We ran r2SCAN+SOC on the neutral Ca self-interstitial (Ca$_{i}$) in orthorhombic Ca$_5$NbN$_4$F$_2$ (Amm2) (36-atom cell) and found that its electronic DOS in a window of about ±0.4 eV centered on the Fermi energy is 0.116 states/eV per atom. When a neutral Al monovacancy (V$_{Al}$) (site 1 of 5) in rhombohedral AlN (R3m) (70-atom cell) is calculated with HSE06, the calculated largest energy gap near the Fermi level is 2.520 eV, the calculated occupied-unoccupied gap is 1.371 eV, the M$_{tot}$ per cell is 3 μB and the maximum local spin moment is 0.542 μB. In experiments on undoped AlN (P63mc), the band gap is 6.28 eV. We ran PBEsol on a neutral Ni monovacancy (V$_{Ni}$) in tetragonal Ni$_2$AuZn (P4/mmm) (32-atom cell) and found that its mean outward displacement of first-shell atoms from the defect site is -0.012 Å and its maximum host-atom displacement Δr$_{max}$ is 0.085 Å. When monoclinic Ba$_2$SrPd$_9$ (C2/m) is calculated with HISS (remark: doubtful: the average over energy may be far from the value at the Fermi level itself, and can even change the other way), the electronic DOS in a window of about ±0.4 eV centered on the Fermi energy is 0.518 states/eV per atom. We ran PBEsol on a (110)-oriented film of NiAl$_5$ (about 8 Å thick, with Co for the outermost Al) and found that its work function φ is 4.5 eV. We ran PBEsol on hexagonal MgZn$_5$Se$_6$ (P$\bar{6}$2m) and found that its E$_f$ is -0.6 eV atom⁻¹. When monoclinic Si$_3$GeS$_4$ (Cm) is calculated with rVV10, the E$_f$ is -0.5 eV atom⁻¹. We ran LDA on the (100) orthorhombic Fe$_3$Ni$_2$ surface (Pmna) (6.0 Å film) and found that its work function φ is 4.8 eV. We ran PBEsol on cubic HfV (Pm$\bar{3}$m) and found that its net magnetization is 1.0 μ_B/atom. We ran PBEsol on the neutral P self-interstitial (P$_{i}$) in tetragonal Y$_2$Ir$_5$P$_2$ (P4/mmm) (36-atom cell) and found that its electronic DOS in a window of about ±0.4 eV centered on the Fermi energy is 0.298 states/eV per atom. We ran PBEsol on the (110) surface of Fe5Sb4 (I4/m) (6.5 Å film) and found that its average distance from each atom to its closest neighbor is 2.478 Å, its vertical distance between the film's topmost and bottommost nuclei is 4.776 Å and its smallest interatomic separation is 2.341 Å. When the neutral O interstitial (O$_{i}$) in orthorhombic Mg$_2$AgF$_5$ (Cmcm) (48-atom cell) is calculated with r2SCAN, the maximum host-atom displacement Δr$_{max}$ is 0.454 Å. We ran TASK on Pb substituting for As in a sheet of AsP3 (1 in 12) and found that its M$_{tot}$ per cell is 1 μB and its maximum local spin moment is 0.148 μB. We ran SG4 on triclinic LiCuHPS$_4$ (P1) and found that its Voigt–Reuss–Hill shear modulus is 15.30 GPa, its Hill Young's modulus E$_H$ is 39.24 GPa, its maximum phonon frequency at Γ (simulation cell) is 1813 cm⁻¹, its Poisson's ratio from the Hill-averaged bulk and shear moduli is 0.282, its polycrystalline P-wave velocity is 4.262 km/s and its transverse wave speed c$_T$ in a polycrystalline solid is 2.348 km/s. We ran r2SCAN on the (10$\bar{1}$0) trigonal Ag$_2$Cr$_2$TiSe$_6$ surface (P$\bar{3}$1m) (10.8 Å film) and found that its average distance from each atom to its closest neighbor is 2.503 Å, its vertical distance between the film's topmost and bottommost nuclei is 9.562 Å and its smallest interatomic separation is 2.411 Å. We ran r2SCAN on trigonal BaLa$_2$Co (P$\bar{3}$m1) and found that its E$_f$ is 0.0 eV atom⁻¹. We ran PBEsol on a neutral Sr vacancy in SrAgIn2Sn (I4mm) (25-atom cell) and found that its electronic DOS in a window of about ±0.4 eV centered on the Fermi energy is 0.320 states/eV per atom. When a neutral I monovacancy (V$_{I}$) (site 1 of 2) in a sheet of ZrI$_2$ (36-atom cell, I-rich) is calculated with PBEsol, the defect formation enthalpy ΔH$_f$ is 3.4 eV. When wolframite-type MgWO$_4$ is calculated with HISS, the calculated largest energy gap near the Fermi level is 5.823 eV and the calculated occupied-unoccupied gap is 5.823 eV. In experiments on it, the band gap is 4.06 eV (wolframite, monoclinic). When trigonal SrRh$_2$O$_6$ (P$\bar{3}$1m) is calculated with TPSS, the electronic DOS in a window of about ±0.4 eV centered on the Fermi energy is 0.717 states/eV per atom, the spin polarization around the Fermi energy is 1.30 % and the maximum local spin moment is 0.626 μB. When monoclinic RbTlIn$_2$ICl$_3$ (Pm) is calculated with HSE06, the bulk elastic modulus is 9 GPa. When the (100) tetragonal La$_2$Rh$_2$Au surface (P4/mbm) (11.1 Å film) is calculated with HSEsol+SOC (remark: doubtful: it includes the strain energy of another functional's geometry), the γ$_{surf}$ is 1.2 J/m2. When the (100) MoSi2-type Au$_2$Al surface (I4/mmm) (10.0 Å film) is calculated with LDA, the work function φ is 4.9 eV. We ran PBEsol on monoclinic Cu$_3$SbTe$_3$Se (Cm) and found that its Se–neighbour distance averaged over the 4 closest atoms is 2.449 Å and its Te–neighbour distance averaged over the 4 closest atoms is 2.612 Å.